Calculated properties

- B3NP2 (space group Imm2), under biaxial strain of +2% in the (100) plane: GGA-PBEsol lowest q = 0 optical phonon frequency ν_opt (minus sign if imaginary) 290.6 cm^-1
- SnPbSiO6 (space group P2): MACE-MPA-0 (machine-learned potential) lowest q = 0 optical phonon frequency ν_opt (minus sign if imaginary) -102.3 cm^-1
- In2AlAs2Sb (space group Imm2), uniaxially strained by +2% along [001], zero transverse strain: LDA lowest q = 0 optical phonon frequency ν_opt (minus sign if imaginary) 47.92 cm^-1
- BaSrTiSnO6 (space group Pmmm): r²SCAN lowest q = 0 optical phonon frequency ν_opt (minus sign if imaginary) -222.5 cm^-1
- ordered Si0.5Ge0.5 (space group P3m1), uniaxially strained by +1.5% along [0001], zero transverse strain: GFN1-xTB (tight binding) lowest q = 0 optical phonon frequency ν_opt (minus sign if imaginary) 38.97 cm^-1
- SnCl4 (space group P2/c): PBE+D3(BJ) lowest q = 0 optical phonon frequency ν_opt (minus sign if imaginary) 42.31 cm^-1, average high-frequency dielectric constant 3.479, long-wavelength index of refraction (isotropic average) 1.865
- 3R-copper indium oxide: PW91 lowest q = 0 optical phonon frequency ν_opt (minus sign if imaginary) 121.2 cm^-1
- CaCNAs (space group R3m): MACE-MPA-0 (machine-learned potential) lowest q = 0 optical phonon frequency ν_opt (minus sign if imaginary) 115.2 cm^-1
- La2ScFeO6 (space group P4/mmm): PET-OMat-S (machine-learned potential) lowest q = 0 optical phonon frequency ν_opt (minus sign if imaginary) -129.7 cm^-1
- BAl2N2As (space group I-4m2): PET-OMAD-S (machine-learned potential) lowest q = 0 optical phonon frequency ν_opt (minus sign if imaginary) -105.6 cm^-1
- willemite-II silicon nitride, +2% biaxial (001) strain at constant perpendicular cell length: GGA-PBEsol lowest q = 0 optical phonon frequency ν_opt (minus sign if imaginary) 271.7 cm^-1, average high-frequency dielectric constant 4.817, long-wavelength index of refraction (isotropic average) 2.195, signed birefringence (n_ε − n_ω) -0.008 [measured: unstrained Si3N4 (P63/m): electronic permittivity 4; unstrained Si3N4 (α, P31c): refractive index 2.1 (single crystal)]
- LuTiSi (space group P4/nmm): MACE-MPA-0 (machine-learned potential) lowest q = 0 optical phonon frequency ν_opt (minus sign if imaginary) 81.86 cm^-1
- ordered Ba0.5Sr0.5Si2 (space group P2/m): LDA lowest q = 0 optical phonon frequency ν_opt (minus sign if imaginary) 102.8 cm^-1
- ZrSSe (space group C2/m): PET-MAD-S 1.6+D3(BJ) (machine-learned potential) lowest q = 0 optical phonon frequency ν_opt (minus sign if imaginary) 60.39 cm^-1
- GaAl5N6 (space group R3): GGA-PBE lowest q = 0 optical phonon frequency ν_opt (minus sign if imaginary) 199.0 cm^-1, average high-frequency dielectric constant 4.738, long-wavelength index of refraction (isotropic average) 2.177, signed birefringence (n_ε − n_ω) 0.047
- Li2O (space group Fm-3m), +2.4% biaxial strain in the (001) plane: r2SCAN+D3(BJ) (remark: doubtful) lowest q = 0 optical phonon frequency ν_opt (minus sign if imaginary) 448.4 cm^-1
- LaScSn (space group I4/mmm): GGA-PBEsol lowest q = 0 optical phonon frequency ν_opt (minus sign if imaginary) 62.31 cm^-1
- CsSr4 (space group R-3m): rev-vdW-DF2 lowest q = 0 optical phonon frequency ν_opt (minus sign if imaginary) 17.72 cm^-1
- Nb2ZrRe (space group P2/m): MACE-MPA-0 (machine-learned potential) lowest q = 0 optical phonon frequency ν_opt (minus sign if imaginary) 131.9 cm^-1
- KH2PO3S (space group Cm), under biaxial strain of +0.5% in the (010) plane: GGA-PBEsol lowest q = 0 optical phonon frequency ν_opt (minus sign if imaginary) 80.92 cm^-1, average high-frequency dielectric constant 2.784, long-wavelength index of refraction (isotropic average) 1.669
- AlIn3As4 (space group P-43m): PET-OMAD-S (machine-learned potential) lowest q = 0 optical phonon frequency ν_opt (minus sign if imaginary) 46.38 cm^-1
- AgBiO2 (space group R-3m), under biaxial strain of +1.5% in the (0001) plane: GGA-PBE lowest q = 0 optical phonon frequency ν_opt (minus sign if imaginary) 18.98 cm^-1, average high-frequency dielectric constant 6.389, long-wavelength index of refraction (isotropic average) 2.528, signed birefringence (n_ε − n_ω) -0.305
- Na2Li2OI2 (space group I4/mmm): SevenNet-0 (machine-learned potential) lowest q = 0 optical phonon frequency ν_opt (minus sign if imaginary) 31.32 cm^-1
- TlCu3O2 (space group R-3m): SevenNet-l3i5 (machine-learned potential) lowest q = 0 optical phonon frequency ν_opt (minus sign if imaginary) 48.24 cm^-1